Computed values

Compound; Symmetry; Case; Functional; Result; measured
rhombohedral As₂S₂Se; R3̄m, rhombohedral; -; rev-vdW-DF2; "C33 44.58 GPa; C44 26.47 GPa; Voigt-Reuss-Hill Poisson ratio ν_VRH 0.227"; -
Ag2ScBO4; I-4; -; DFT-PBEsol; "C33 181.2 GPa; C44 3.07 GPa; Voigt-Reuss-Hill Poisson ratio ν_VRH 0.462"; -
hexagonal cadmium selenide; -; at 6 GPa; DFT-PBEsol; "C33 106.5 GPa; C44 8.69 GPa; Voigt-Reuss-Hill Poisson ratio ν_VRH 0.445; longitudinal wave velocity of the polycrystalline aggregate 3.843 km s⁻¹; aggregate shear-wave velocity VS 1.207 km s⁻¹; θD from the mean sound velocity 138.6 K"; "CdSe (P63mc) at ambient pressure: C33 84.51 GPa (single crystal, 298 K), Poisson's ratio 0.37, longitudinal speed of sound 3.68 km/s (polycrystal, 295 K, ultrasonic pulse-echo), transverse speed of sound 1.54 km/s (single crystal, 300 K, piezoelectrically active shear mode), Debye temperature 181 K; CdSe (wurtzite, P63mc) at ambient pressure: C44 13.15 GPa (single crystal, 298 K, adiabatic)"
rhombohedral Al₃ZnSc₂; R3̄m, rhombohedral; -; hybrid DFT (HSE06); "C33 185.5 GPa; C44 66.32 GPa; Voigt-Reuss-Hill Poisson ratio ν_VRH 0.200; longitudinal wave velocity of the polycrystalline aggregate 7.012 km s⁻¹; aggregate shear-wave velocity VS 4.296 km s⁻¹; θD from the mean sound velocity 540.8 K"; -
Zr4Pt2CN; P-3m1; -; hybrid DFT (HSE06); "C33 313.8 GPa; C44 82.51 GPa; Voigt-Reuss-Hill Poisson ratio ν_VRH 0.331; longitudinal wave velocity of the polycrystalline aggregate 5.225 km s⁻¹; aggregate shear-wave velocity VS 2.626 km s⁻¹; θD from the mean sound velocity 348.7 K"; -
tetragonal AuNiY₂C; P4/mmm, tetragonal; -; hybrid DFT (HSE06); "C33 238.9 GPa; C44 37.98 GPa; Voigt-Reuss-Hill Poisson ratio ν_VRH 0.317; longitudinal wave velocity of the polycrystalline aggregate 4.687 km s⁻¹; aggregate shear-wave velocity VS 2.428 km s⁻¹; θD from the mean sound velocity 307.5 K"; -
tetragonal AlAgSiO₄; I4̄, tetragonal; -; DFT-PBEsol; "C33 117.2 GPa; C44 36.17 GPa; Voigt-Reuss-Hill Poisson ratio ν_VRH 0.338; longitudinal wave velocity of the polycrystalline aggregate 5.670 km s⁻¹; aggregate shear-wave velocity VS 2.808 km s⁻¹; θD from the mean sound velocity 394.8 K"; -
BaAlCuAs2; I-4m2; -; DFT-PBEsol; "C33 101.8 GPa; C44 23.37 GPa; Voigt-Reuss-Hill Poisson ratio ν_VRH 0.292; longitudinal wave velocity of the polycrystalline aggregate 4.202 km s⁻¹; aggregate shear-wave velocity VS 2.277 km s⁻¹; θD from the mean sound velocity 272.8 K"; -